Computed values

Crystal	Space group	Case	experiment	Functional	Remark	Result
hexagonal Ta2NbV3N6	P-6	+3% biaxial strain in the (0001) plane	-	r2SCAN	-	energy relative to the unstrained cell 37.84 meV/atom; mean in-plane stress, positive in tension 18.79 GPa
In2Ga2AlP5	R3m	at 0.5 GPa	-	GFN1-xTB (tight binding)	-	volume 23.3 Å³ per atom
VMoTe4	P-6m2	-	-	PBE	-	density of states within about 0.2 eV of the Fermi level 0.198 states/eV per atom; spin polarisation near the Fermi level -32.28 %; largest spin moment on one atom 1.279 μB
tetragonal HfTiCoSi2	I-4m2	-	-	PET-OMat-S (machine-learned potential)	-	elastic constant C44 48.14 GPa; Poisson's ratio (Hill average) 0.357; longitudinal speed of sound in a polycrystal 5.478 km/s; transverse speed of sound in a polycrystal 2.580 km/s; elastic Debye temperature 349.8 K
Mg3ZnO4	Cmmm	-0.8% uniaxial strain along [010]	-	PET-OMat-S (machine-learned potential)	-	volume 9.8 Å³ per atom
trigonal Ta3RuS7Se	P3m1	-	-	PBE+D3(BJ)	-	density 7.256 g/cm³; mean distance to the nearest neighbour 2.450 Å; lattice constant a 3.321 Å; lattice constant c 22.70 Å; mean distance from the Ru site to its 6 nearest neighbours 2.371 Å
Al2PSb	P3m1	-3% uniaxial strain along [11-20], other dimensions held	-	PBEsol	without LO-TO splitting	top optical phonon 424 cm⁻¹
CoPd	R-3m	-	-	RPBE	doubtful: it includes the strain energy of another functional's geometry	energy of formation 0.09 eV per atom
zincospiroffite (Zn2Te3O8)	-	+3% biaxial strain in the (001) plane	-	LAK	doubtful	mean electron mass 1.08 electron masses
Nb2GeO6	P-3m1	-	-	SevenNet-0 (machine-learned potential)	-	energy of formation -2.07 eV per atom
Pb2SnTiO6	P4/mmm	-	-	LDA	doubtful	mean electron mass 0.68 electron masses
cubic GaP	-	-	volume 20.24 Å³/atom (diffraction)	r2SCAN	-	volume 20.3 Å³ per atom
trigonal TaVN	P3m1	-	-	r2SCAN	doubtful: it includes the strain energy of another functional's geometry	energy of formation -0.92 eV per atom
PdPtAu2	P-6m2	-	-	MACE-MPA-0 (machine-learned potential)	-	energy of formation 0.01 eV per atom
MnNiCl4	Cmmm	+0.75% shear strain between [001] and [010]	-	PBEsol+U	-	largest spin moment on one atom 4.580 μB
orthorhombic LiTa2O5	Pnma	-	-	r2SCAN	-	volume 12.6 Å³ per atom
trigonal ordered In0.5Ga0.5Se	P-3m1	-	-	PET-OMAD-S+D3(BJ) (machine-learned potential)	-	energy of formation -0.45 eV per atom
hexagonal GdAgGe	P-62m	+1.6% biaxial strain in the (0001) plane	-	PBEsol	-	strain normal to the (0001) plane -1.474 %
rhombohedral Y2Sc2InN5	R3m	+0.5% biaxial strain in the (0001) plane	-	PBEsol	-	mean electron mass 0.34 electron masses
tetragonal Pb2ZrTiO6	P4/mmm	at 2.5 GPa	-	LDA	-	hole mass (harmonic mean over directions) 0.413 m_e
monoclinic Nb3WNi4Si4	Pm	-0.8% biaxial strain in the (001) plane	-	PBEsol	-	longest distance from Nb to its first shell of neighbours 3.405 Å; strain normal to the (001) plane 0.779 %
calcite-type ScBO3	R-3c	+3.6% biaxial strain in the (0001) plane, other dimensions held	-	LDA	-	energy relative to the unstrained cell 37.09 meV/atom; mean in-plane stress, positive in tension 15.81 GPa
hexagonal Pd2Cu2InGa	P-6m2	-	-	MACE-MPA-0 (machine-learned potential)	-	lowest optical phonon at the zone centre (negative if imaginary) -54.03 cm⁻¹
hexagonal RbAu4Tl6	P-6m2	-	-	r²SCAN+D4	doubtful	density of states within about 0.4 eV of the Fermi level 0.361 states/eV per atom